cubic Ca6CBi2 [Fm-3m] | r²SCANh | computed minimum direct band gap 1.35 eV | density ρ 4.30 g/cm³ | energy above the convex hull of competing phases 12 meV per atom
tetragonal FePd3 [I4/mmm] | r2SCAN | B0 184 GPa; vs lab value: FePd3 (atomically ordered cubic (Cu3Au type), Pm-3m): bulk modulus 188 GPa (single crystal, high-pressure single-crystal neutron diffraction)